Calculated properties

GGA-PBE run on Hf2ZrSiO8 (space group Pmm2) finished: density = 7.672 g/cm³, mean distance to the nearest neighbour = 1.983 Å, lattice constant a = 3.479 Å, lattice constant b = 3.502 Å, lattice constant c = 10.74 Å, mean distance from the Si site to its 4 nearest neighbours = 1.910 Å
GGA-PBEsol run on GePb₆C (space group No. 6) finished: density = 9.993 g/cm³, mean distance to the nearest neighbour = 2.563 Å, lattice constant a = 6.818 Å, lattice constant b = 3.544 Å, lattice constant c = 9.574 Å, β of the conventional cell = 107.5 °
GGA-PBE run on HgAgO (space group No. 216) finished: density = 10.39 g/cm³, mean distance to the nearest neighbour = 2.563 Å, lattice constant a = 5.919 Å, mean distance from the Hg site to its 4 nearest neighbours = 2.563 Å
GGA-PBEsol run on Ba₂HfPbO₆ (space group No. 87) finished: density = 8.434 g/cm³, mean distance to the nearest neighbour = 2.220 Å, lattice constant a = 5.929 Å, lattice constant c = 8.472 Å, mean distance from the Hf site to its 6 nearest neighbours = 2.068 Å
GGA-PBEsol run on GeSi₇ (space group No. 8) finished: density = 2.745 g/cm³, mean distance to the nearest neighbour = 2.356 Å, lattice constant a = 12.81 Å, lattice constant b = 3.862 Å, lattice constant c = 6.687 Å, β of the conventional cell = 100.0 °
rev-vdW-DF2 run on SnZrWSe₆ (space group No. 156) finished: density = 6.726 g/cm³, mean distance to the nearest neighbour = 2.660 Å, lattice constant a = 3.672 Å, lattice constant c = 18.34 Å, mean distance from the W site to its 6 nearest neighbours = 2.607 Å
GGA-PBEsol run on Cs₂Pt (space group No. 194) finished: density = 7.154 g/cm³
r²SCAN run on HfTi₄N₅ (space group No. 87) finished: density = 7.309 g/cm³, mean distance to the nearest neighbour = 2.110 Å, lattice constant a = 6.812 Å, lattice constant c = 4.309 Å, mean distance from the Ti site to its 6 nearest neighbours = 2.150 Å
GGA-PBE run on YScO3 (space group R-3c) finished: density = 4.736 g/cm³, mean distance to the nearest neighbour = 2.117 Å, lattice constant a = 5.670 Å, lattice constant c = 13.74 Å, mean distance from the Sc site to its 6 nearest neighbours = 2.100 Å [experimental value: YScO3 (perovskite, Pnma): density = 4.931 g/cm³ (from unit-cell volume)]
GGA-PBE run on AgAl₃ (space group No. 65) finished: density = 4.656 g/cm³, mean distance to the nearest neighbour = 2.859 Å, lattice constant a = 5.719 Å, lattice constant b = 8.158 Å, lattice constant c = 2.887 Å, mean distance from the Ag site to its 12 nearest neighbours = 2.877 Å
GGA-PBEsol run on wurtzite LiCl finished: density = 1.749 g/cm³, mean distance to the nearest neighbour = 2.355 Å, lattice constant a = 3.881 Å, lattice constant c = 6.168 Å, mean distance from the Cl site to its 4 nearest neighbours = 2.356 Å [experimental value: LiCl (P63mc): a = 3.852, c = 6.118 Å (film, 223 K, powder X-ray diffraction); LiCl (rock-salt, Fm-3m): density = 2.07 g/cm³]
GGA-PBE run on SrPbZr₂O₆ (space group No. 25) finished: density = 6.439 g/cm³, mean distance to the nearest neighbour = 2.158 Å, lattice constant a = 4.151 Å, lattice constant b = 8.336 Å, lattice constant c = 4.272 Å, mean distance from the Sr site to its 4 nearest neighbours = 2.704 Å
GGA-PBE run on BaPbTiSnO₆ (space group No. 216), uniaxial strain ∥ [001]: +1.2% finished: density = 7.413 g/cm³, mean distance to the nearest neighbour = 2.174 Å, shortest distance from O to its first shell of neighbours = 1.978 Å, longest distance from O to its first shell of neighbours = 2.110 Å, mean transverse strain = -0.334 %
GGA-PBEsol run on RuCoPtSi₆ (space group No. 156) finished: density = 6.730 g/cm³, mean distance to the nearest neighbour = 2.345 Å, lattice constant a = 3.867 Å, lattice constant c = 9.977 Å, mean distance from the Pt site to its 8 nearest neighbours = 2.487 Å
r²SCAN run on cubic HfO₂ (remark: doubtful: two programs disagree under PBEsol) finished: density = 10.80 g/cm³ [experimental value: density = 10.3 g/cm³ (fluorite, high-temperature phase)]
LDA run on CuBe2As2 (space group P-3m1) finished: density = 5.590 g/cm³, mean distance to the nearest neighbour = 2.273 Å, lattice constant a = 3.587 Å, lattice constant c = 6.167 Å, mean distance from the Cu site to its 6 nearest neighbours = 2.540 Å
PBE+D3(BJ) run on TiSSe (space group No. 12) finished: density = 4.546 g/cm³, mean distance to the nearest neighbour = 2.445 Å, lattice constant a = 12.86 Å, lattice constant b = 3.414 Å, lattice constant c = 5.927 Å, β of the conventional cell = 116.8 °
r²SCAN run on C15 ZrMo2 (space group Fd-3m), -0.8% biaxial strain in the (001) plane finished: density = 8.652 g/cm³, mean distance to the nearest neighbour = 2.818 Å, shortest distance from Mo to its first shell of neighbours = 2.663 Å, longest distance from Mo to its first shell of neighbours = 2.686 Å, strain normal to the (001) plane = 0.954 % [experimental value: unstrained ZrMo2 (C15 Laves, Fd-3m): density = 8605 kg/m³ (polycrystal, X-ray density)]
GGA-PBE run on rhombohedral BiAlO3 (space group R3c) finished: density = 8.237 g/cm³, mean distance to the nearest neighbour = 1.982 Å, lattice constant a = 5.424 Å, lattice constant c = 13.48 Å, mean distance from the Al site to its 6 nearest neighbours = 1.948 Å [experimental value: density = 8.201 g/cm³ (perovskite, from unit-cell volume), a = 5.375, c = 13.393 Å (trigonal)]
GGA-PBE run on Nb₂N (space group No. 164) finished: density = 8.031 g/cm³, mean distance to the nearest neighbour = 2.171 Å, lattice constant a = 3.137 Å, lattice constant c = 4.848 Å, mean distance from the Nb site to its 3 nearest neighbours = 2.171 Å [experimental value: Nb2N (hexagonal close-packed, P63/mmc): density = 8.08 g/cm³ (pycnometry)]
GGA-PBEsol run on KScHf₂O₆ (space group No. 121) finished: density = 7.104 g/cm³, mean distance to the nearest neighbour = 2.148 Å, lattice constant a = 5.521 Å, lattice constant c = 8.236 Å, mean distance from the Hf site to its 6 nearest neighbours = 2.077 Å
PBE+D3(BJ) run on ZrS₂ (space group No. 186) finished: density = 3.886 g/cm³, mean distance to the nearest neighbour = 2.557 Å, lattice constant a = 3.638 Å, lattice constant c = 11.58 Å, mean distance from the Zr site to its 6 nearest neighbours = 2.557 Å [experimental value: ZrS2 (hexagonal, P-3m1): density = 3.87 g/cm³]
GGA-PBE run on CdZn₃Se₄ (space group No. 156) finished: density = 5.176 g/cm³, mean distance to the nearest neighbour = 2.505 Å, lattice constant a = 4.121 Å, lattice constant c = 13.62 Å, mean distance from the Se site to its 4 nearest neighbours = 2.536 Å
GGA-PBEsol run on TiAl₃O₆ (space group No. 146) finished: density = 4.117 g/cm³, mean distance to the nearest neighbour = 1.880 Å, lattice constant a = 4.874 Å, lattice constant c = 13.22 Å, mean distance from the Ti site to its 3 nearest neighbours = 1.979 Å